Simulation summary

DFT (PBEsol) predicts that NaCl-type SnS (remark: doubtful; without LO-TO splitting) has a top optical phonon of 39 cm-1.
In the lab, unstrained SnO2 (rutile (cassiterite), P42/mnm) shows a highest zone-centre phonon of 773 cm⁻¹ (Raman). revPBE+D3(BJ) predicts that anatase-type SnO2 in I41/amd (+2.4% biaxial strain in the (001) plane, other dimensions held) (remark: without LO-TO splitting) has a top optical phonon of 647 cm-1.
PET-OMat-S (machine-learned potential) predicts that ZrPt₂NiGe₄ in Pm, no. 6 (remark: without LO-TO splitting) has a top optical phonon of 241 cm-1.
PET-OMat-S (machine-learned potential) gives Ge₅HfN₈ in I4̄, no. 82 (remark: without LO-TO splitting) a top optical phonon of 839 cm-1.
DFT (PBE) predicts that Al₂NP in P3m1, no. 156 (remark: without LO-TO splitting) has a top optical phonon of 632 cm-1.
DFT (PBEsol) predicts that Y₂InGaO₆ in R3, no. 146 (remark: without LO-TO splitting) has a top optical phonon of 609 cm-1.
PET-OMat-S+D3(BJ) (machine-learned potential) gives RbKLa₂S₄ in C2/m, no. 12 (remark: without LO-TO splitting) a top optical phonon of 253 cm-1.
MACE-MPA-0 (machine-learned potential) gives SrAl₂HfO₆ in Imm2, no. 44 (remark: without LO-TO splitting) a top optical phonon of 763 cm-1.
In experiments on CdGa2S4 (I-4), the highest zone-centre phonon is 363 cm⁻¹ (single crystal, room-temperature Raman). DFT (PBEsol) gives CdGa₂S₄ in Fd3̄m, no. 227 (remark: without LO-TO splitting) a top optical phonon of 391 cm-1.
PET-MAD-S 1.6 (machine-learned potential) gives ScTiH₄ in R3̄m, no. 166 (remark: without LO-TO splitting) a top optical phonon of 1367 cm-1.
DFT (PBE) predicts that Li6PBi in P-6m2 (-0.75% biaxial strain in the (0001) plane) (remark: without LO-TO splitting) has a top optical phonon of 471 cm-1.
DFT (PBEsol) gives MgZnSe₂ in P3m1, no. 156 (remark: without LO-TO splitting) a top optical phonon of 292 cm-1.
PET-OMat-S (machine-learned potential) gives Rb₂GeSnIBr₅ in Pmmm, no. 47 (remark: without LO-TO splitting) a top optical phonon of 147 cm-1.
DFT-LDA gives 4H-Cu in P6₃/mmc, no. 194 (+1.5% uniaxial strain along [11-20], other dimensions held) (remark: without LO-TO splitting) a top optical phonon of 269 cm-1.
DFT (PBE) gives TiSiC₂ in P3m1, no. 156 (remark: without LO-TO splitting) a top optical phonon of 791 cm-1.
PET-OMat-S (machine-learned potential) predicts that YIn₇N₈ in P4/mmm, no. 123 (remark: without LO-TO splitting) has a top optical phonon of 522 cm-1.